{"formula": "trigonal Pb₃Se₂Te", "sg": "#164", "xc": "MACE-MPA-0 (machine-learned potential)", "volume [Å³/atom]": 31.9}
{"formula": "alpha-Zr", "sg": "P63/mmc", "case": "at 2 GPa", "xc": "r2SCAN", "volume [Å³/atom]": 23.0, "experiment": "Zr (P63/mmc) at ambient pressure: volume = 23.28 Å³/atom (diffraction)"}
{"formula": "AuAlSe2", "sg": "P63/mmc", "xc": "PBEsol+D3", "CBM effective mass [m0]": 0.15}
{"formula": "monoclinic IrPtNi₆Si₈", "sg": "#6", "xc": "MACE-MPA-0 (machine-learned potential)", "compression modulus [GPa]": 168}
{"formula": "orthorhombic Ag₅NiSn₂", "sg": "#25", "case": "under +6.75% shear between [001] and [010]", "xc": "r2SCAN", "average DOS within approximately ±0.2 eV of the Fermi level [states/eV per atom]": 0.346, "strain energy per atom [meV/atom]": 3.970, "τ [GPa]": 1.122}
{"formula": "GaSe", "case": "two-dimensional (2D) nanosheet, in-plane εxx = εyy = +4%", "xc": "HSE06", "calculated minimum direct band gap [eV]": 2.216}
{"formula": "tetragonal HfSiSe", "sg": "#129", "case": "-2% (001) biaxial strain", "xc": "PBEsol", "average in-plane stress (tensile positive) [GPa]": -5.022}
{"formula": "PtPdGeSi", "sg": "Pmn21", "case": "+2% uniaxial strain along [001], other dimensions held", "xc": "PET-OMat-S (machine-learned potential)", "strain energy per atom [meV/atom]": 3.803, "σ (uniaxial, tension positive) [GPa]": 3.729}
{"formula": "orthorhombic Ta₅CrC₃N₃", "sg": "#44", "xc": "PET-OMat-S (machine-learned potential)", "volume [Å³/atom]": 11.5}
{"formula": "Hf2NbTi2C5", "sg": "R3m", "case": "+1.5% biaxial strain in the (0001) plane", "xc": "r2SCAN", "volume [Å³/atom]": 11.6}
{"formula": "trigonal SiSSe", "sg": "#156", "xc": "PBE+D3(BJ)", "elastic tensor component C33 [GPa]": 37.27, "elastic tensor component C44 [GPa]": 12.22}
{"formula": "Pb2HfSnO6", "sg": "P4/mmm", "xc": "r2SCAN", "calculated energy gap [eV]": 3.02}
{"formula": "cubic SrHfO₃", "sg": "#221", "case": "at p = 4.5 GPa", "xc": "MACE-MPA-0 (machine-learned potential)", "volume [Å³/atom]": 13.8}
{"formula": "rhombohedral Cu₃TeS₃Cl", "sg": "#160", "case": "-1.6% (0001) biaxial strain", "xc": "HSE06", "calculated energy gap [eV]": 1.91}
{"formula": "MgZnO2", "sg": "P3m1", "case": "at 7.5 GPa", "xc": "PBE", "change in cell volume [%]": -5.328}
{"formula": "Mo2S3Se", "sg": "Pmn21", "xc": "PBE+D3(BJ)", "ΔE vs. Pmm2 order [meV/atom]": -0.787}
{"formula": "NbW3S7Se", "sg": "Pm", "case": "-2% biaxial strain in the (001) plane", "xc": "GFN1-xTB (tight binding)", "calculated energy gap [eV]": 0.00}
{"formula": "tetragonal Sr₃HfTiO₇", "sg": "#107", "case": "uniaxial strain ε = +1.5% along [001]", "xc": "MACE-MPA-0 (machine-learned potential)", "volume [Å³/atom]": 14.3}
{"formula": "trigonal Hf₂Zr₂S₃Se₅", "sg": "#156", "case": "+2% (0001) biaxial strain", "xc": "PW91", "CBM effective mass [m0]": 0.51}
{"formula": "Bi₂Sb₄Se₆Te₃", "case": "two-dimensional (2D) nanosheet", "xc": "MACE-MPA-0 (machine-learned potential)", "E_f [eV/atom]": -0.26}
{"formula": "hexagonal Ge₃C", "sg": "#187", "xc": "PBE", "E_f [eV/atom]": 0.58}
{"formula": "BiP3Se2Te4", "sg": "Imm2", "xc": "SCAN", "remark": "doubtful: it includes the strain energy of another functional's geometry", "E_f [eV/atom]": 0.24}
{"formula": "KMn2Se2O10", "sg": "C2/m", "xc": "PBE+U", "magnetization M [Bohr magnetons per atom]": 0.47}
{"formula": "tetragonal InSe", "sg": "#140", "case": "uniaxial strain ε = -1% along [001]", "xc": "rev-vdW-DF2", "strain energy per atom [meV/atom]": 0.551, "σ (uniaxial, tension positive) [GPa]": -0.623}